Simulation summary

Crystal	Symmetry	System	experiment	Method	Remark	Result
BiF₅Ni	C2/c	FM configuration	-	BEEF-vdW	-	largest single-site spin moment (m_max) 1.704 Bohr magnetons
1T-niobium(IV) selenide	-	-	-	rev-vdW-DF2	-	near-Fermi-level density of states (DOS, window half-width ≈ 0.2 eV) 0.581 states/eV per atom; mean carrier speed at the Fermi energy 4.807 10⁵ m/s; isotropic shear modulus μ (Hill approximation) 31.59 GPa; E_Hill 76.74 GPa; energy difference ΔE with respect to the trigonal prismatic 2H phase 19.68 meV atom⁻¹; Poisson's ratio (Voigt–Reuss–Hill average) 0.214
simple cubic barium bismuth oxide	-	under 6 GPa	BaBiO3 (C2/m) at ambient pressure: volume 16.51 Å³/atom (diffraction)	PET-MAD-S 1.6 (machine-learned potential)	-	average volume per atom 15.8 A^3/atom
Ag2CuIn2	C2/m	-1.5% biaxial strain in the (010) plane	-	LDA	-	average volume per atom 17.2 A^3/atom
ordered CsCaP₀.₅As₀.₅	Pmma	-	-	HSE06	-	average volume per atom 36.2 A^3/atom
GeO₃Sn	Pm-3m	-	-	r2SCAN	-	median optical transition energy E_med 4.873 eV
AuCu₂InSn₄	P-3m1	-	-	r²SCAN-L	-	near-Fermi-level density of states (DOS, window half-width ≈ 0.2 eV) 0.436 states/eV per atom
BaCrLi₂O₄	I-42m	-	-	r²SCAN+SOC	-	largest single-site spin moment (m_max) 1.810 Bohr magnetons; largest absolute orbital contribution to an atom's magnetic moment 0.028 Bohr magnetons
NiTa₃	Pm-3n	-	-	HSE03	-	average volume per atom 16.2 A^3/atom
zircon-type bismuth vanadium tetraoxide	-	+1.6% equibiaxial strain in (100)	unstrained BiVO4 (I41/amd): volume 14.63 Å³/atom (diffraction)	HSE06	-	average volume per atom 14.6 A^3/atom
Cs4NiO4	C2/m	-	-	PET-OMat-S (machine-learned potential)	doubtful: it relaxed to a cell whose proportions differ from the given one's by over 8%	bulk modulus K 18 GPa
InNi₄Sc	F-43m	-	-	MGGAC	-	near-Fermi-level density of states (DOS, window half-width ≈ 0.2 eV) 0.705 states/eV per atom